Relaxed structures from a DFT study of interstitial Fe in HfSiO4 (I41/amd)

They can include metastable forms and reference structures, such as a clean host or a free molecule. Learned potentials proposed many of the starting structures, and made any amorphous part.

A periodic cell (FeHf16O64Si16, charge +3, atomic moments summing to 1 μB), relaxed in r2SCAN with forces of up to 0.40 eV/Å left:
97
Lattice="6.5812 -6.5812 5.9708 6.5812 6.5812 5.9708 -6.5812 -6.5812 5.9708" pbc="T T T"
Fe 1.644 0.14 1.495
O -1.203 -1.699 2.639
O 1.253 -1.421 2.629
Si -0.006 -1.585 3.735
Hf 3.39 1.669 3.759
O 3.335 -0.436 4.133
O 3.305 -2.868 4.167
O 0.078 -2.832 4.764
O -0.02 -0.373 4.813
Hf 0.024 -4.924 5.198
Si 3.299 -1.634 5.244
O -2.104 -4.861 5.531
O 2.056 1.638 5.541
O 4.469 -4.946 5.635
O 4.506 1.667 5.629
O 2.059 -4.94 5.656
O -4.629 -5.172 6.091
O 2.075 -1.634 6.309
O 4.512 -1.636 6.319
Hf 6.406 4.809 6.636
Si -3.128 -4.876 6.738
Si 3.268 -4.93 6.742
Hf 0.005 -1.644 6.727
Hf 6.579 -1.63 6.734
Si 3.251 1.649 6.664
O -0.038 -6.144 7.118
O -0.011 -3.718 7.11
O 6.428 -3.716 7.108
O 6.593 0.425 7.12
O 6.639 2.853 7.126
O 6.35 -6.194 7.168
O -3.063 -6.196 7.767
O 3.326 -6.143 7.821
O -3.141 -3.716 7.831
O 3.298 -3.72 7.829
O 3.259 0.441 7.757
O 3.248 2.862 7.755
Hf 3.27 -8.211 8.224
Si 0.019 -4.93 8.196
Si 6.417 -4.876 8.201
Hf 3.281 -1.645 8.212
Si 6.614 1.629 8.198
Hf -3.119 -8.353 8.301
O -1.153 -8.267 8.647
O 1.242 -8.199 8.624
O 5.343 -1.654 8.65
O 7.782 -1.679 8.62
O -1.225 -1.637 8.621
O 1.211 -1.633 8.631
O 7.92 -5.173 8.84
O 5.382 1.659 9.241
O -1.183 -4.946 9.302
O 1.227 -4.939 9.281
O 7.804 1.627 9.301
O 5.394 -4.863 9.409
Hf 3.357 1.655 9.569
Si 0.062 -8.235 9.728
Hf 3.262 -4.924 9.743
Si 6.573 -1.661 9.713
Si -0.013 -1.634 9.696
Hf 9.852 1.613 9.725
O 3.242 -9.475 10.123
O 3.311 -7.017 10.122
O 9.819 -2.873 10.111
O 3.308 -0.375 10.127
O 9.851 -0.438 10.116
O 3.209 -2.832 10.174
O 0.048 -9.454 10.797
O 0.016 -7.019 10.794
O -0.02 -2.869 10.771
O 6.626 -2.893 10.788
O -0.05 -0.435 10.806
O 6.558 -0.437 10.788
Hf -0.103 -11.491 11.177
Si 3.295 -8.242 11.197
Hf 0.017 -4.969 11.182
Si 9.806 -1.654 11.181
Si 3.293 -1.587 11.206
Hf 6.506 -4.925 11.344
O 2.062 -4.954 11.61
O 4.484 -4.921 11.668
O 2.085 -8.26 12.29
O 4.525 -8.236 12.258
O 4.49 -1.7 12.3
O 11.02 -1.687 12.264
O 8.626 -1.618 12.285
O 2.031 -1.422 12.307
Si 3.252 -4.952 12.713
Hf 6.596 -1.63 12.689
O 6.606 -6.14 13.153
O 6.62 -3.719 13.155
O 3.274 -6.156 13.79
O 3.226 -3.729 13.784
Hf 3.29 -8.21 14.172
Si 6.615 -4.932 14.246
O 5.36 -4.914 15.28
O 7.81 -4.944 15.367

A periodic cell (FeHf16O64Si16, charge +3, atomic moments summing to 2.9 μB), relaxed in r2SCAN with forces of up to 0.43 eV/Å left:
97
Lattice="6.5812 -6.5812 5.9708 6.5812 6.5812 5.9708 -6.5812 -6.5812 5.9708" pbc="T T T"
Fe 1.637 0.204 1.49
O -1.212 -1.719 2.633
O 1.24 -1.497 2.625
Si -0.01 -1.621 3.727
Hf 3.374 1.677 3.778
O 3.312 -0.44 4.106
O 3.305 -2.879 4.153
O 0.056 -2.855 4.772
O -0.025 -0.396 4.793
Hf 0.029 -4.939 5.193
Si 3.288 -1.637 5.223
O -2.08 -4.87 5.53
O 2.064 -4.953 5.642
O 4.479 -4.968 5.63
O 2.056 1.628 5.555
O 4.5 1.656 5.628
O -4.602 -5.1 5.979
O 2.067 -1.64 6.293
O 4.503 -1.635 6.298
Hf 6.42 4.779 6.648
Si 3.27 -4.944 6.729
Si -3.137 -4.837 6.702
Hf -0.002 -1.659 6.717
Hf 6.571 -1.633 6.716
Si 3.251 1.638 6.674
O -0.044 -6.157 7.108
O -0.017 -3.73 7.111
O 6.429 -3.72 7.085
O 6.586 0.41 7.109
O 6.624 2.827 7.114
O 6.388 -6.194 7.194
O -3.115 -6.194 7.723
O 3.317 -6.157 7.81
O -3.156 -3.719 7.832
O 3.29 -3.73 7.808
O 3.26 0.428 7.761
O 3.249 2.851 7.76
Hf 3.264 -8.226 8.218
Si 0.003 -4.944 8.189
Si 6.408 -4.838 8.214
Hf 3.275 -1.659 8.2
Si 6.602 1.608 8.194
Hf -3.147 -8.385 8.271
O -1.174 -8.266 8.627
O 1.229 -8.211 8.611
O 5.341 -1.667 8.631
O 7.779 -1.687 8.609
O -1.23 -1.636 8.62
O 1.206 -1.64 8.624
O 7.876 -5.103 8.932
O 5.372 1.638 9.238
O -1.206 -4.967 9.288
O 1.21 -4.953 9.275
O 7.798 1.615 9.289
O 5.355 -4.87 9.389
Hf 3.341 1.638 9.583
Si 0.043 -8.237 9.706
Hf 3.244 -4.939 9.726
Si 6.568 -1.671 9.699
Si -0.015 -1.637 9.695
Hf 9.847 1.603 9.716
O 3.239 -9.487 10.12
O 3.3 -7.03 10.113
O 3.214 -2.854 10.146
O 9.823 -2.875 10.114
O 3.299 -0.396 10.124
O 9.85 -0.444 10.11
O 0.03 -9.457 10.773
O 0.004 -7.025 10.779
O -0.031 -2.88 10.765
O 6.618 -2.906 10.768
O 6.555 -0.451 10.777
O -0.038 -0.441 10.812
Hf -0.1 -11.485 11.138
Si 3.287 -8.251 11.19
Hf 0.01 -4.979 11.172
Si 9.811 -1.655 11.182
Si 3.282 -1.62 11.191
Hf 6.511 -4.944 11.308
O 2.056 -4.966 11.601
O 4.482 -4.942 11.651
O 2.075 -8.268 12.28
O 4.514 -8.248 12.257
O 4.484 -1.719 12.285
O 11.028 -1.686 12.262
O 8.625 -1.63 12.278
O 2.033 -1.492 12.294
Si 3.253 -4.973 12.696
Hf 6.59 -1.646 12.673
O 6.594 -6.153 13.127
O 6.605 -3.73 13.128
O 3.268 -6.171 13.78
O 3.23 -3.754 13.775
Hf 3.284 -8.213 14.171
Si 6.602 -4.943 14.214
O 7.798 -4.953 15.332
O 5.354 -4.927 15.26

A periodic cell (FeHf16O64Si16, charge +3, atomic moments summing to 4.8 μB), relaxed in r2SCAN with forces of up to 0.53 eV/Å left:
97
Lattice="6.5812 -6.5812 5.9708 6.5812 6.5812 5.9708 -6.5812 -6.5812 5.9708" pbc="T T T"
Fe 1.636 0.121 1.489
O -1.212 -1.715 2.622
O 1.233 -1.491 2.613
Si -0.017 -1.621 3.724
Hf 3.369 1.673 3.768
O 3.314 -0.45 4.102
O 3.308 -2.883 4.155
O 0.056 -2.854 4.766
O -0.027 -0.398 4.788
Hf 0.024 -4.938 5.194
Si 3.289 -1.639 5.227
O -2.078 -4.859 5.533
O 2.06 -4.953 5.643
O 4.471 -4.954 5.62
O 2.058 1.625 5.559
O 4.501 1.652 5.629
O -4.588 -5.099 5.948
O 2.067 -1.642 6.292
O 4.504 -1.634 6.299
Hf 6.371 4.754 6.626
Si 3.27 -4.943 6.727
Si -3.142 -4.836 6.704
Hf -0.004 -1.655 6.716
Hf 6.573 -1.633 6.721
Si 3.254 1.636 6.677
O -0.043 -6.158 7.112
O -0.017 -3.728 7.111
O 6.446 -3.705 7.092
O 6.585 0.41 7.109
O 6.617 2.825 7.114
O 6.357 -6.155 7.163
O -3.084 -6.156 7.753
O 3.315 -6.159 7.805
O -3.173 -3.705 7.826
O 3.29 -3.729 7.808
O 3.259 0.428 7.767
O 3.251 2.852 7.762
Hf 3.26 -8.226 8.221
Si 0.002 -4.942 8.191
Si 6.414 -4.836 8.213
Hf 3.277 -1.657 8.201
Si 6.597 1.605 8.196
Hf -3.098 -8.41 8.292
O -1.154 -8.272 8.634
O 1.237 -8.213 8.612
O 5.339 -1.663 8.634
O 7.778 -1.677 8.611
O -1.23 -1.635 8.619
O 1.207 -1.642 8.625
O 7.86 -5.1 8.969
O 5.367 1.638 9.239
O -1.199 -4.953 9.298
O 1.213 -4.954 9.275
O 7.797 1.621 9.287
O 5.351 -4.86 9.385
Hf 3.332 1.64 9.598
Si 0.062 -8.242 9.715
Hf 3.25 -4.939 9.725
Si 6.566 -1.666 9.699
Si -0.015 -1.639 9.691
Hf 9.847 1.594 9.718
O 3.24 -9.479 10.118
O 3.302 -7.028 10.11
O 9.816 -2.878 10.109
O 3.301 -0.398 10.13
O 9.842 -0.446 10.11
O 3.217 -2.853 10.151
O 0.037 -9.46 10.779
O 0.011 -7.028 10.778
O -0.035 -2.883 10.762
O 6.615 -2.898 10.771
O -0.04 -0.451 10.816
O 6.553 -0.447 10.779
Hf -0.097 -11.489 11.149
Si 3.288 -8.246 11.19
Hf 0.009 -4.988 11.17
Si 9.792 -1.661 11.174
Si 3.29 -1.62 11.193
Hf 6.52 -4.942 11.292
O 2.058 -4.96 11.603
O 4.487 -4.943 11.65
O 2.076 -8.259 12.278
O 4.516 -8.245 12.255
O 4.484 -1.715 12.296
O 11.008 -1.692 12.255
O 8.617 -1.633 12.277
O 2.04 -1.491 12.305
Si 3.258 -4.976 12.693
Hf 6.594 -1.646 12.67
O 6.597 -6.154 13.121
O 6.604 -3.729 13.126
O 3.269 -6.171 13.779
O 3.237 -3.756 13.776
Hf 3.282 -8.213 14.166
Si 6.6 -4.945 14.21
O 7.796 -4.956 15.328
O 5.353 -4.931 15.26

A periodic cell (FeHf16O64Si16, charge +2, atomic moments summing to 3.9 μB), relaxed in r2SCAN with forces of up to 0.46 eV/Å left:
97
Lattice="6.5812 -6.5812 5.9708 6.5812 6.5812 5.9708 -6.5812 -6.5812 5.9708" pbc="T T T"
O -1.22 -1.694 2.637
O 1.179 -1.641 2.646
Si -0.03 -1.672 3.731
Hf 3.312 1.635 3.733
O 3.306 -2.892 4.088
O 3.283 -0.456 4.142
O 0.01 -2.891 4.797
O -0.018 -0.456 4.8
Hf 0.002 -4.944 5.203
Si 3.312 -1.695 5.209
O -2.053 -4.953 5.631
O 2.092 -4.98 5.629
O 4.524 -4.959 5.576
O 2.106 1.61 5.613
O 4.523 1.621 5.629
O -4.486 -4.963 5.658
O 2.094 -1.705 6.284
O 4.532 -1.69 6.28
Si 3.33 -4.968 6.693
Si -3.264 -4.939 6.712
Hf 0.023 -1.696 6.706
Hf 6.603 -1.671 6.712
Si 3.312 1.611 6.712
Hf 6.587 4.904 6.696
O -0.006 -6.166 7.106
O 6.571 -6.178 7.133
O 6.582 -3.755 7.13
O 0.011 -3.747 7.106
O 6.597 0.398 7.118
O 6.619 2.831 7.113
O -3.252 -6.153 7.796
O 3.338 -6.183 7.774
O 3.327 -3.756 7.777
O -3.266 -3.741 7.798
O 3.306 0.395 7.79
O 3.286 2.826 7.791
Hf 3.33 -8.263 8.208
Hf -3.427 -8.122 8.242
Si 6.579 -4.965 8.218
Si 0.006 -4.95 8.191
Hf 3.314 -1.675 8.195
Si 6.587 1.615 8.192
O -1.205 -8.311 8.621
O 1.242 -8.196 8.599
O -1.189 -1.671 8.605
O 1.248 -1.662 8.617
O 5.386 -1.69 8.614
O 7.823 -1.688 8.614
O 1.231 -4.964 9.243
O -1.202 -4.958 9.277
O 5.379 -4.956 9.329
O 7.812 -4.974 9.28
O 5.377 1.626 9.275
O 7.787 1.6 9.3
Hf 3.282 -4.965 9.645
Si 0.05 -8.255 9.7
Si 0.025 -1.666 9.688
Si 6.605 -1.687 9.685
Hf 3.338 1.61 9.711
Hf 9.805 1.569 9.731
O 3.297 -9.468 10.104
O 3.353 -7.022 10.116
O 3.288 -2.913 10.12
O 9.903 -2.892 10.105
O 3.372 -0.467 10.129
O 9.93 -0.462 10.105
O 0.049 -9.492 10.75
O -0.01 -7.041 10.761
O 0.039 -2.882 10.77
O 6.623 -2.884 10.796
O 6.617 -0.456 10.762
O -0.023 -0.436 10.759
Hf 0.049 -11.544 11.242
Si 3.312 -8.252 11.185
Hf -0.013 -4.965 11.168
Hf 6.648 -4.99 11.154
Si 3.314 -1.691 11.189
Si 9.942 -1.679 11.175
O 2.061 -5.063 11.515
O 4.554 -4.842 11.809
O 2.087 -8.25 12.255
O 4.526 -8.255 12.27
O 4.546 -1.773 12.295
O 11.132 -1.698 12.267
O 2.098 -1.611 12.269
O 8.728 -1.642 12.252
Hf 6.745 -1.564 12.612
Si 3.167 -5.063 12.659
O 6.679 -6.203 13.062
O 6.832 -3.748 13.126
Fe 4.926 -3.426 13.604
O 3.026 -3.78 13.715
O 3.235 -6.209 13.78
Hf 3.313 -8.28 14.161
Si 6.753 -5.054 14.169
O 5.362 -4.85 15.051
O 7.844 -5.053 15.325

A periodic cell (FeHf16O64Si16, charge +2, atomic moments summing to 3.9 μB), relaxed in r2SCAN with forces of up to 0.42 eV/Å left:
97
Lattice="6.5812 -6.5812 5.9708 6.5812 6.5812 5.9708 -6.5812 -6.5812 5.9708" pbc="T T T"
O -1.224 -1.679 2.676
O 1.211 -1.712 2.674
Si -0.006 -1.688 3.749
Hf 3.263 1.605 3.765
O 3.302 -2.881 4.153
O 3.322 -0.445 4.151
O 0.043 -0.443 4.808
O -0.02 -2.883 4.881
Hf 0.094 -5.02 5.175
Si 3.342 -1.661 5.218
O -4.541 -5.038 5.577
O 2.104 -4.968 5.619
O 4.512 -4.944 5.64
O 2.081 1.622 5.64
O 4.511 1.634 5.603
O -2.069 -4.883 5.789
O 4.531 -1.68 6.311
O 2.134 -1.636 6.306
Si -3.437 -5.053 6.721
Si 3.305 -4.953 6.726
Hf 6.563 -1.675 6.712
Hf 0.168 -1.504 6.69
Si 3.309 1.629 6.708
Hf 6.575 4.912 6.723
O 0.059 -6.193 7.105
O 6.587 -6.183 7.131
O 6.601 -3.747 7.125
Fe -1.607 -3.379 7.105
O 6.562 0.406 7.145
O 6.564 2.836 7.138
O 0.259 -3.771 7.192
O -3.456 -3.733 7.747
O -3.365 -6.195 7.831
O 3.299 -6.171 7.795
O 3.274 -3.738 7.805
O 3.316 0.414 7.791
O 3.306 2.839 7.797
Hf -3.3 -8.272 8.217
Hf 3.288 -8.238 8.204
Si 0.12 -5.056 8.242
Si 6.585 -4.962 8.205
Hf 3.311 -1.666 8.227
Si 6.566 1.624 8.22
O -1.218 -8.241 8.62
O 1.219 -8.238 8.63
O -1.227 -1.767 8.569
O 5.346 -1.685 8.623
O 1.218 -1.589 8.623
O 7.755 -1.646 8.639
O -1.234 -4.881 9.135
O 5.375 -4.957 9.29
O 7.799 -4.948 9.295
O 5.371 1.632 9.334
O 7.802 1.616 9.288
O 1.25 -5.054 9.367
Si -0.004 -8.245 9.704
Hf 3.323 -4.948 9.719
Si -0.009 -1.685 9.693
Si 6.538 -1.676 9.712
Hf 3.267 1.63 9.658
Hf 9.894 1.651 9.709
O 3.258 -9.475 10.145
O 3.294 -7.02 10.113
O 3.272 -2.868 10.118
O 9.857 -2.871 10.092
O 3.329 -0.424 10.132
O 9.865 -0.444 10.126
O 0.012 -9.463 10.781
O -0.034 -7.022 10.78
O 0.019 -2.905 10.762
O 6.567 -2.884 10.786
O -0.072 -0.462 10.757
O 6.554 -0.456 10.778
Hf -0.03 -11.547 11.182
Si 3.239 -8.224 11.179
Hf 0.026 -4.959 11.236
Hf 6.582 -4.93 11.18
Si 3.284 -1.654 11.202
Si 9.869 -1.676 11.204
O 4.516 -4.951 11.612
O 2.079 -4.949 11.641
O 4.503 -8.242 12.247
O 2.062 -8.191 12.293
O 2.06 -1.651 12.274
O 4.496 -1.657 12.287
O 8.649 -1.672 12.273
O 11.086 -1.683 12.277
Si 3.304 -4.94 12.695
Hf 6.574 -1.686 12.694
O 6.57 -6.127 13.092
O 6.581 -3.722 13.095
O 3.311 -6.155 13.782
O 3.302 -3.738 13.781
Hf 3.159 -8.137 14.248
Si 6.578 -4.918 14.18
O 7.798 -4.952 15.239
O 5.365 -4.942 15.257

A periodic cell (FeHf16O64Si16, charge +1, atomic moments summing to 2.9 μB), relaxed in r2SCAN with forces of up to 0.21 eV/Å left:
97
Lattice="6.5812 -6.5812 5.9708 6.5812 6.5812 5.9708 -6.5812 -6.5812 5.9708" pbc="T T T"
O -1.204 -1.622 2.645
O 1.228 -1.638 2.645
Si 0.015 -1.638 3.727
Hf 3.284 1.655 3.711
O 3.314 -0.417 4.139
O 3.302 -2.85 4.152
O 0.012 -2.861 4.799
O 0.01 -0.424 4.809
Hf 0.02 -4.931 5.216
Si 3.302 -1.632 5.218
O -4.484 -4.92 5.625
O -2.048 -4.92 5.636
O 2.093 -4.945 5.631
O 4.524 -4.932 5.642
O 2.059 1.645 5.625
O 4.465 1.665 5.621
O 4.503 -1.656 6.318
O 2.092 -1.626 6.3
Si -3.272 -4.922 6.708
Si 3.304 -4.94 6.715
Hf 6.537 -1.682 6.731
Hf 0.052 -1.638 6.721
Si 3.262 1.652 6.707
Hf 6.601 4.969 6.721
O 0.005 -6.15 7.138
O 6.602 -6.141 7.126
O 0.069 -3.714 7.14
O 6.597 -3.715 7.128
O 6.657 0.444 7.077
O 6.527 2.888 7.135
O -3.27 -6.137 7.789
O 3.3 -6.144 7.815
O -3.291 -3.702 7.787
O 3.294 -3.712 7.79
O 3.294 0.434 7.781
O 3.283 2.868 7.775
Hf -3.288 -8.203 8.201
Hf 3.316 -8.237 8.176
Si 0.022 -4.933 8.213
Si 6.607 -4.932 8.203
Hf 3.303 -1.628 8.202
Si 6.604 1.65 8.191
O -1.223 -8.259 8.574
O -1.196 -1.61 8.629
O 1.238 -1.621 8.623
O 5.387 -1.622 8.611
O 7.816 -1.629 8.589
O 1.229 -8.206 8.654
O 1.228 -4.986 9.329
O -1.215 -4.859 9.271
O 5.39 -4.921 9.278
O 7.815 -4.931 9.281
O 5.386 1.603 9.265
O 7.822 1.672 9.266
Si -0.043 -8.251 9.669
Hf 3.356 -4.858 9.671
Si 0.02 -1.59 9.697
Si 6.612 -1.632 9.689
Hf 3.31 1.62 9.683
Hf 9.891 1.666 9.706
O 3.379 -9.488 10.069
O 3.331 -2.827 10.084
O 9.879 -2.845 10.108
O 3.3 -0.417 10.105
O 9.887 -0.417 10.1
O 3.414 -7.046 10.156
O -0.204 -7.005 10.735
O -0.001 -9.429 10.783
O 6.605 -2.853 10.762
O 0.004 -2.794 10.782
O 0.028 -0.387 10.78
O 6.617 -0.421 10.772
Hf 0.023 -11.507 11.19
Si 3.441 -8.348 11.185
Fe 1.693 -6.582 11.162
Hf 6.597 -4.932 11.187
Hf -0.101 -4.804 11.19
Si 3.307 -1.627 11.186
Si 9.882 -1.628 11.187
O 4.517 -4.911 11.589
O 2.092 -4.694 11.646
O 2.134 -8.3 12.208
O 4.576 -8.291 12.308
O 2.091 -1.642 12.265
O 4.524 -1.629 12.253
O 8.672 -1.632 12.275
O 11.099 -1.624 12.267
Si 3.34 -4.866 12.706
Hf 6.588 -1.637 12.665
O 6.587 -6.144 13.096
O 6.596 -3.708 13.087
O 3.293 -6.138 13.723
O 3.357 -3.686 13.802
Hf 3.325 -8.222 14.198
Si 6.595 -4.923 14.17
O 7.813 -4.917 15.247
O 5.384 -4.925 15.259

A periodic cell (FeHf16O64Si16, charge +1, atomic moments summing to 2.9 μB), relaxed in r2SCAN with forces of up to 0.17 eV/Å left:
97
Lattice="6.5812 -6.5812 5.9708 6.5812 6.5812 5.9708 -6.5812 -6.5812 5.9708" pbc="T T T"
O 1.213 -1.651 2.644
O -1.222 -1.648 2.65
Si -0.002 -1.643 3.725
Hf 3.29 1.63 3.733
O 3.306 -2.837 4.145
O 3.287 -0.42 4.142
O 0.004 -2.854 4.815
O 0.002 -0.429 4.806
Hf -0.02 -4.914 5.244
Si 3.291 -1.624 5.223
O -2.074 -4.957 5.644
O -4.509 -4.949 5.64
O 2.078 -4.942 5.608
O 4.507 -4.939 5.636
O 2.082 1.648 5.633
O 4.519 1.625 5.638
O 2.078 -1.637 6.296
O 4.508 -1.634 6.298
Si -3.291 -4.978 6.713
Si 3.28 -4.938 6.712
Hf 6.548 -1.702 6.692
Hf 0.021 -1.64 6.701
Si 3.297 1.649 6.714
Hf 6.58 4.973 6.697
O 0.006 -6.15 7.11
O 6.59 -6.149 7.124
O 0.013 -3.723 7.125
O 6.564 -3.739 7.104
O 6.504 2.913 7.073
O 6.559 0.461 7.21
O -3.299 -6.181 7.795
O 3.279 -6.151 7.792
O -3.276 -3.771 7.795
O 3.281 -3.716 7.783
O 3.299 0.436 7.798
O 3.296 2.872 7.786
Hf -3.292 -8.225 8.201
Hf 3.291 -8.22 8.208
Si 0.008 -4.942 8.202
Si 6.585 -4.939 8.206
Hf 3.288 -1.641 8.206
Si 6.47 1.785 8.201
Fe 8.214 0.035 8.479
O -1.215 -8.213 8.631
O 1.218 -8.206 8.622
O -1.163 -1.656 8.608
O 5.361 -1.675 8.606
O 1.246 -1.631 8.612
O 7.777 -1.886 8.655
O -1.208 -4.945 9.283
O 1.218 -4.942 9.289
O 5.366 -4.935 9.274
O 7.8 -4.926 9.285
O 5.321 1.712 9.314
O 7.757 1.838 9.251
Si 0.005 -8.209 9.705
Hf 3.302 -4.934 9.691
Si 6.531 -1.725 9.724
Si 0.042 -1.639 9.694
Hf 3.263 1.648 9.709
Hf 9.946 1.712 9.727
O 3.249 -9.44 10.125
O 3.299 -7.003 10.123
O 3.295 -2.862 10.11
O 9.929 -2.875 10.12
O 3.302 -0.428 10.113
O 9.826 -0.437 10.071
O 6.604 -0.428 10.715
O 0.011 -9.434 10.782
O 0.006 -7.006 10.806
O 0.025 -2.856 10.758
O 6.53 -2.886 10.831
O 0.011 -0.422 10.769
Hf 0.011 -11.521 11.192
Si 3.284 -8.221 11.198
Hf 6.589 -4.952 11.195
Hf 0.005 -4.915 11.167
Si 3.296 -1.646 11.191
Si 9.865 -1.646 11.184
O 2.075 -4.939 11.634
O 4.526 -4.908 11.574
O 4.524 -8.282 12.255
O 2.08 -8.185 12.31
O 2.075 -1.651 12.266
O 8.645 -1.651 12.26
O 4.512 -1.637 12.274
O 11.086 -1.6 12.252
Si 3.334 -4.908 12.663
Hf 6.577 -1.655 12.704
O 6.579 -6.151 13.1
O 6.594 -3.719 13.114
O 3.462 -6.158 13.721
O 3.316 -3.722 13.77
Hf 3.412 -8.337 14.154
Si 6.593 -4.936 14.18
O 5.391 -4.915 15.278
O 7.803 -4.943 15.261

A periodic cell (FeHf16O64Si16, charge +2, atomic moments summing to 3.9 μB), relaxed in r2SCAN with forces of up to 0.35 eV/Å left:
97
Lattice="6.5812 -6.5812 5.9708 6.5812 6.5812 5.9708 -6.5812 -6.5812 5.9708" pbc="T T T"
O 1.233 -1.547 2.624
O -1.215 -1.711 2.655
Si 0.004 -1.627 3.733
Hf 3.331 1.667 3.767
O 3.31 -0.437 4.127
O 3.305 -2.866 4.162
O 0.059 -2.852 4.793
O -0.021 -0.406 4.802
Hf 0.027 -4.928 5.213
Si 3.293 -1.633 5.238
O 2.067 -4.945 5.647
O 4.474 -4.922 5.623
O -2.045 -4.85 5.572
O 2.066 1.638 5.595
O 4.501 1.652 5.644
O -4.526 -5.047 5.835
O 2.075 -1.633 6.309
O 4.511 -1.631 6.31
Si 3.275 -4.936 6.732
Si -3.139 -4.847 6.725
Hf 0.004 -1.642 6.728
Hf 6.584 -1.624 6.729
Si 3.266 1.643 6.705
Hf 6.425 4.801 6.685
O -0.022 -6.147 7.131
O -0.006 -3.712 7.134
O 6.506 -3.693 7.112
O 6.585 0.419 7.127
O 6.595 2.831 7.128
O 6.297 -6.121 7.181
Fe -4.968 -6.479 7.266
O -3.068 -6.156 7.763
O 3.305 -6.152 7.81
O -3.211 -3.699 7.833
O 3.286 -3.719 7.806
O 3.268 0.434 7.794
O 3.262 2.856 7.792
Hf 3.273 -8.225 8.229
Si 0 -4.931 8.21
Si 6.44 -4.837 8.236
Hf 3.29 -1.65 8.214
Si 6.587 1.617 8.211
Hf -3.149 -8.338 8.283
O -1.167 -8.254 8.643
O 1.238 -8.208 8.627
O 5.358 -1.651 8.638
O -1.216 -1.614 8.642
O 1.22 -1.631 8.645
O 7.795 -1.649 8.626
O 7.825 -5.056 9.083
O -1.207 -4.934 9.309
O 1.21 -4.938 9.294
O 5.364 1.639 9.266
O 7.797 1.634 9.293
O 5.334 -4.839 9.38
Si 0.048 -8.222 9.719
Hf 3.259 -4.938 9.729
Si 6.581 -1.651 9.71
Si 0.001 -1.624 9.717
Hf 3.315 1.641 9.658
Hf 9.852 1.621 9.717
O 3.252 -9.467 10.136
O 3.307 -7.021 10.123
O 3.264 -2.864 10.131
O 9.836 -2.866 10.123
O 3.323 -0.411 10.144
O 9.86 -0.432 10.128
O 0.031 -9.44 10.787
O 0.013 -7.009 10.789
O -0.033 -2.865 10.783
O 6.622 -2.88 10.779
O -0.003 -0.428 10.839
O 6.567 -0.434 10.791
Hf -0.089 -11.468 11.161
Si 3.296 -8.237 11.206
Hf 0.004 -4.958 11.19
Si 3.323 -1.65 11.191
Si 9.82 -1.651 11.193
Hf 6.547 -4.937 11.253
O 2.066 -4.941 11.618
O 4.5 -4.941 11.653
O 2.082 -8.235 12.289
O 4.519 -8.238 12.276
O 4.512 -1.706 12.296
O 11.03 -1.679 12.278
O 2.068 -1.597 12.27
O 8.631 -1.631 12.287
Si 3.274 -4.953 12.704
Hf 6.598 -1.64 12.688
O 6.599 -6.145 13.12
O 6.604 -3.72 13.123
O 3.277 -6.156 13.789
O 3.265 -3.736 13.788
Hf 3.294 -8.204 14.186
Si 6.599 -4.935 14.204
O 5.36 -4.924 15.267
O 7.794 -4.941 15.319
